ZnGe2I6 (P-3m1), Ga on Ge's site by r²SCAN+rVV10, against HSE06's band edges → defect's donor level, below the conduction-band bottom 1.28 eV, defect's acceptor level, above the valence-band top 1.03 eV, defect's deepest level, from the nearer band edge 1.03 eV
TlHf2N3 (P21/m) by r2SCAN → volume 15.8 Å³ per atom
C2KO6Sc (R-3c), substitutional B impurity at the C site by derived from HSE06, and from the study of a defect (r²SCAN, against HSE06's band edges, with one trapped carrier's self-interaction removed) → distance of the dopant's acceptor level from the nearer band edge 2.09 eV
BaPtSb (I41md), (114) surface plane by r2SCAN → surface energy 0.72 J/m²
CoCu2Ga7 (P4/mnc) by r2SCAN → formation energy -0.08 eV per atom
N4O4Si5 (Pmn21), (001) surface plane by r2SCAN (remark: may be polar) → surface energy 2.30 J/m²
BaTeO3 (P21/m) by r2SCAN → formation energy -2.10 eV per atom
Mo2NbNi6O17Sb (R3) by r²SCAN+U+rVV10 → shear modulus 48 GPa, Young's modulus 122 GPa
Hf2S (P63/mmc), (20-21) surface plane by r²SCAN+rVV10 → work function 4.15 eV
WNiPd (Pmmn), (013) surface, no spin by r2SCAN → work function 4.69 eV
Sr2FeMoO6 (I4/m) by r2SCAN → volume 12.2 Å³ per atom [measured: Sr2FeMoO6 (I4/mmm): volume 12.28 Å³/atom (diffraction)]
As2H7Si2 (P21/c) by DD-RSH-CAM with spin-orbit coupling → calculated excess of the least direct gap over the band gap by DD-RSH-CAM 0.05 eV
InLu7Nb8O31 (P1) by r2SCAN → net magnetic moment 0.00 μB per atom
BCu15Sb4Se20 (I-4) by r2SCAN → density 5.80 g/cm³, energy above competing phases 5 meV/atom, cohesive energy 3.36 eV/atom, states at Fermi level 0.31 per eV per atom
Al3AuSc2 (P4332), without spin polarization by r2SCAN → density 5.71 g/cm³, cohesive energy 4.37 eV/atom, states at Fermi level 0.779 per eV per atom
Ag7Po6 (Pmm2) by r2SCAN → formation energy 0.00 eV per atom
La6Rh5 (P-31c), (10-10) surface plane by r2SCAN → surface energy 0.97 J/m²
AlCuNi2 (I4/mmm), (100) surface plane, without spin polarization by r2SCAN → work function 4.69 eV
orthorhombic PW, (101) surface plane by r2SCAN (remark: on (101), with the saddle 0.16 eV below the gas) → barrier to splitting gaseous H2O in r2SCAN 0.00 eV
Al3HS4 (C2) by r2SCAN → net magnetic moment 0.00 μB per atom
TaNbS (P4/nmm), (001) surface by vdW-DF3-opt2 → surface energy 0.39 J/m²
CF-type Al2CaO4 by r²SCAN+rVV10 → volume 9.3 Å³ per atom [measured: Al2CaO4 (P21/c): volume 12.73 Å³/atom (diffraction)]
CGeNb2 MAX phase by r2SCAN → net magnetic moment 0.00 μB per atom
Ge6NiSc2 (C2/m), (001) surface plane, without spin polarization by r²SCAN+rVV10 → work function 4.87 eV
Ge2I2Te (R-3m) by HSE06+D3 → volume 30.4 Å³ per atom
TaW2Mo2 (R-3m), (10-11) surface by r2SCAN → surface energy 3.67 J/m²
MnN2Si (Pna21), (210) surface plane by r2SCAN → surface energy 2.03 J/m²
Mn3GaN (Pm-3m) by r2SCAN → shear modulus 68 GPa, Young's modulus 170 GPa
CaSb3ThY (Imm2) by r2SCAN → bulk modulus 58 GPa
CCa2HfN2O2Y2 (P4/nmm) by r2SCAN → volume 13.9 Å³ per atom
Na2BeSiSe4 (Pc) by r²SCAN, without spin-orbit coupling, over all directions → mean electron effective mass 1.61 electron masses
AlBe2Co3 (P-3m1) by r2SCAN → net magnetic moment 0.00 μB per atom